Calculated properties

Crystal; Space group; Theory; Remark; Result; measured
InBS3; No. 167; r2SCAN+rVV10; -; "modulus of elasticity in shear 32 GPa; modulus of elasticity in tension 84 GPa"; -
GdGaAl34N36; P3m1; r²SCAN; -; volume 10.6 Å³ per atom; -
SrTa2O6; Imma; r²SCAN; -; "D_calc 6.33 g/cm³; energy of cohesion 7.00 eV/atom"; -
Ta5Sb4; No. 87; r²SCAN; -; net magnetization 0.00 μ_B/atom; -
monoclinic CuNb2O6; P21/c; r²SCAN; -; volume 11.4 Å³ per atom; volume 11.35 Å³/atom (diffraction)
Ag2GeS2; No. 12; HSE; -; net magnetization 0.00 μ_B/atom; -
Hf2Ta4Rh7Sb7(21-3) surface; No. 1; r²SCAN; may be polar; surface formation energy 1.77 J/m^2; -
Ti2B3; No. 63; r²SCAN; -; "modulus of elasticity in shear 236 GPa; modulus of elasticity in tension 534 GPa"; -